| Formula | Space group | Case | Method | Remark | Result | experimental value |
|---|---|---|---|---|---|---|
| UMn2Ge2 | I4/mmm | - | MACE-MPA-0 (machine-learned potential) | - | cell volume per atom 16.6 Å³ per atom | volume = 17.12 Å³/atom (diffraction) |
| Fe5Ga | P-3m1 | - | PBEsol | - | ΔH_f -0.09 eV atom⁻¹ | - |
| Na3MoO4 | I-42m | at the lattice parameters of Na3CrO4 | TM | - | theoretical bandgap energy 0.00 eV | - |
| FeCo2Si | P4/mmm | - | SevenNet-0 (machine-learned potential) | doubtful: it relaxed to a cell whose proportions differ from the given one's by over 8% | cell volume per atom 10.8 Å³ per atom | - |
| Ta2Co2AlAs | Pmm2 | - | PBEsol | - | ΔE relative to the I-42d configuration 3.951 meV atom⁻¹ | - |
| In2GaAlSb2As2 | Cm | -0.8% uniaxial strain along [001] | r2SCAN | - | cell volume per atom 28.5 Å³ per atom | - |
| MnNiAl2 | P4/mmm | - | r2SCAN | - | density of states within about 0.2 eV of the Fermi energy 0.450 states/eV per atom; ⟨v_F⟩ 5.051 10⁵ m/s; degree of spin polarisation around E_F 6.97 %; maximum site-projected spin moment 3.078 Bohr magnetons | - |
| C52H46O4 | P-1 | - | M06-2X | - | theoretical bandgap energy 4.90 eV | - |
| Nb3VAu2 | P1 | - | PET-OMAD-S (machine-learned potential) | - | ΔE relative to the Amm2 configuration 9.519 meV atom⁻¹ | - |
| NbGeO4 | Cmmm | biaxially strained by +2% in the (001) plane, cell otherwise fixed | r2SCAN | doubtful | energy relative to the unstrained structure 13.70 meV atom⁻¹ | - |
| MnSO4 | Cmcm | -3.6% biaxial strain in the (001) plane | SCAN | - | maximum site-projected spin moment 4.597 Bohr magnetons | unstrained MnSO4 (orthorhombic, Cmcm): ordered moment = 4.8 μB (for Mn, 4.2 K) |
| Ta5Mo | Cmmm | at 16 GPa | r2SCAN | - | maximum first-shell bond length around molybdenum 2.779 Å; volumetric change -6.487 % | - |
| NaBaVF6 | P312 | -1% biaxial strain in the (0001) plane | TASK | - | theoretical bandgap energy 0.84 eV | - |
| HfZn3Ga3 | R-3m | - | PBEsol | - | K_0 89 GPa | - |
| InWN3 | Pmc2_1 | - | PBEsol | - | m_h* (harmonic average over directions) 0.645 m_0; median energy of optical transitions 3.655 eV | - |
| C8H16N2O8S2 | P-1 | -0.5% [001] uniaxial strain | r²SCAN+D3(BJ) | doubtful | electron effective mass m* 3.99 m_0 | - |
| Co4Cu5 | I4/mmm | - | PBEsol | - | magnetization M 0.67 μB per atom | - |
| wurtzite InN | - | +0.75% (0001) biaxial strain | LDA | - | wavenumber of the lowest-lying optical phonon at the Brillouin zone centre (negative if imaginary) 86.52 1/cm | - |
| Cs2SrCdSb2 | P-4m2 | - | LDA | doubtful: it includes the strain energy of another functional's geometry | ΔH_f -0.63 eV atom⁻¹ | - |
| CsBrCl2 | P6_3/mmc | +1% (0001) biaxial strain | PBEsol | - | electron effective mass m* 1.63 m_0 | - |
| Ni3Co4Ga | P4/mmm | - | r2SCAN | - | density of states within about 0.2 eV of the Fermi energy 0.909 states/eV per atom; degree of spin polarisation around E_F -63.36 %; maximum site-projected spin moment 1.897 Bohr magnetons | - |
| UAuCu4 | F-43m | - | LDA | - | density of states within about 0.2 eV of the Fermi energy 1.996 states/eV per atom; degree of spin polarisation around E_F 84.68 %; maximum site-projected spin moment 1.258 Bohr magnetons | - |
| BaRhBiO6 | P-31m | - | r2SCAN | doubtful | ΔE relative to the P312 configuration 8.453 meV atom⁻¹ | - |
| Pt4Ni3 | R3 | non-spin-polarized | r2SCAN | - | density of states within about 0.4 eV of the Fermi energy 1.804 states/eV per atom; relative energy E_rel (FM-initialized state taken as zero) 166.8 meV per Ni atom | - |